intermetallic ZrZnCu (#187); LDA; mean density of states in a window of roughly ±0.2 eV centred on E$_{F}$ 0.548 states/eV per atom; mean carrier speed at the Fermi energy 4.363 10⁵ m/s
Cr3Si-type PtTa$_{3}$; r2SCAN+rVV10; mean density of states in a window of roughly ±0.2 eV centred on E$_{F}$ 1.173 states/eV per atom
SrAgCu2 (R-3m); PBEsol (remark: without LO-TO splitting); highest Γ-point phonon frequency 211 cm⁻¹
Ti$_{2}$Cu$_{4}$Ni$_{2}$B (titanium copper nickel boride) (#139); HSE06; enthalpy of formation 0.07 eV atom⁻¹
intermetallic Rh$_{3}$CuTi$_{4}$ (#123); r2SCAN; enthalpy of formation -0.62 eV atom⁻¹
intermetallic ScZn$_{3}$ (#194); r2SCAN; mean density of states in a window of roughly ±0.2 eV centred on E$_{F}$ 0.436 states/eV per atom
intermetallic Sr$_{2}$CdSn$_{3}$ (#8); rev-vdW-DF2; mean density of states in a window of roughly ±0.2 eV centred on E$_{F}$ 0.392 states/eV per atom
Bi$_{2}$SnSe$_{2}$Te$_{2}$ (#160), (0001) plane strained biaxially by -0.8%; GFN1-xTB (tight binding); V/N 26.4 A^3/atom
intermetallic TiNbWAl (#139); optB88-vdW; V/N 16.7 A^3/atom
KRbH$_{2}$Cl$_{4}$ (#97); r2SCAN+D4; V/N 24.5 A^3/atom
intermetallic IrRhHgGa (#216); PBEsol+DMFT; largest screened d-shell local moment in the paramagnetic phase 0.064 μ_B; largest unscreened (instantaneous) d-shell local moment 1.151 μ_B; ratio of the quasiparticle effective mass to the band mass 1.080
Mo$_{4}$Si$_{3}$Ge (#12); PBEsol (remark: doubtful: it relaxed to a cell whose proportions differ from the given one's by over 8%); mean density of states in a window of roughly ±0.2 eV centred on E$_{F}$ 0.727 states/eV per atom; isotropic shear modulus μ (Hill approximation) 82.50 GPa; Young's modulus E in the Hill approximation 218.3 GPa; Poisson's ratio (Hill) 0.323; polycrystalline P-wave velocity 6.406 km/s; polycrystalline shear wave velocity 3.276 km/s
MgHgO$_{2}$ (magnesium mercury oxide) (#166); HSE06; lattice constant a 3.217 Å; cell parameter along the c axis 18.07 Å; density 7.904 g/cc; d$_{min}$(Mg–first shell) 2.124 Å; first-shell Mg bond distance (max.) 2.124 Å
Nb$_{2}$HfC$_{3}$ (niobium hafnium carbide) (#71); r2SCAN; enthalpy of formation -0.85 eV atom⁻¹
Zn$_{2}$In$_{3}$AlO$_{8}$ (zinc indium aluminum oxide) (#166); r2SCAN; frequency of the lowest Γ-point optical mode (negative values denote imaginary frequencies) 81.64 cm⁻¹; mean phonon thermal conductivity κ$_{ph}$ at a temperature of 300 K 12.87 W/m·K; 300 K lattice thermal conductivity (LTC) transverse to the c axis 12.46 W/m·K; c-axis lattice thermal conductivity at room temperature 13.68 W/m·K; lattice thermal conductivity (κ$_{xx}$ + κ$_{yy}$ + κ$_{zz}$)/3 at room temperature with one isotope per element 12.96 W/m·K
Ga$_{2}$Tl$_{2}$S$_{3}$Te (#156); rVV10; V/N 28.1 A^3/atom
InBa$_{2}$O$_{3}$Br (#129), (001) plane strained biaxially by +2%; PBEsol; frequency of the lowest Γ-point optical mode (negative values denote imaginary frequencies) 30.65 cm⁻¹; average ε$_{∞}$ 4.491; directionally averaged long-wavelength refractive index 2.119
K2Na2Cu4TeSe3 (Cm); PET-OMAD-S+D3(BJ) (machine-learned potential); bulk modulus B$_{0}$ 45 GPa
intermetallic IrCu$_{8}$ (#139), +0.75% [110] uniaxial strain; HSE06; theoretical energy gap 0.00 eV
PdTeBr2 (P21/m); r2SCAN+D3(BJ); Br–neighbour distance averaged over the 2 closest atoms 2.791 Å
HfNi$_{2}$Ge (hafnium nickel germanide) (#194); r2SCAN; bulk resistivity at room temperature 28.7 micro-ohm cm
Lu2VAsO8 (I-4m2); r2SCAN+D3(BJ)-ATM; static k value 10.3
intermetallic Ba$_{4}$Mg$_{4}$Cu$_{3}$Ag (#107); rVV10; theoretical energy gap 0.00 eV
orthorhombic Cu$_{3}$AsS$_{4}$, (100) plane strained biaxially by +1%; r2SCAN (remark: without LO-TO splitting); highest Γ-point phonon frequency 342 cm⁻¹
RbMg$_{4}$As$_{3}$ (rubidium magnesium arsenide) (#123); PBEsol (remark: doubtful); average ε$_{∞}$ 7.830; mean phonon thermal conductivity κ$_{ph}$ at a temperature of 300 K 1.853 W/m·K; 300 K lattice thermal conductivity (LTC) transverse to the c axis 2.555 W/m·K; c-axis lattice thermal conductivity at room temperature 0.448 W/m·K; lattice thermal conductivity (κ$_{xx}$ + κ$_{yy}$ + κ$_{zz}$)/3 at room temperature with one isotope per element 1.908 W/m·K; directionally averaged long-wavelength refractive index 2.798
NiAs-type RhBi (P63/mmc); BEEF-vdW; V/N 22.1 A^3/atom [lab value: volume 20.55 Å³/atom (diffraction)]
CeCoGe$_{3}$ (cerium cobalt germanide) (#107), -0.5% [100] uniaxial strain; r2SCAN; frequency of the lowest Γ-point optical mode (negative values denote imaginary frequencies) 103.5 cm⁻¹
intermetallic La$_{3}$ZnIn$_{2}$ (#123); r2SCAN; frequency of the lowest Γ-point optical mode (negative values denote imaginary frequencies) 59.57 cm⁻¹
FePb2 (I4/mcm); PBEsol; c$_{13}$ 45.96 GPa; c$_{33}$ 134.4 GPa; c$_{44}$ 32.02 GPa; maximum atom-resolved spin moment 2.531 μ_B; Poisson's ratio (Hill) 0.270; polycrystalline P-wave velocity 3.108 km/s
CaCu4Tl (F-43m); HSE06; theoretical energy gap 0.00 eV
Mo$_{3}$AlGa$_{2}$Sb$_{3}$ (molybdenum aluminum gallium antimonide) (#42), -2.4% (100) biaxial strain, out-of-plane dimension fixed; optB86b-vdW; mean density of states in a window of roughly ±0.2 eV centred on E$_{F}$ 0.129 states/eV per atom
Tl$_{2}$S (thallium sulfide) (#164), constrained to the Tl$_{2}$Se lattice; HSE06 (remark: without LO-TO splitting); highest Γ-point phonon frequency 163 cm⁻¹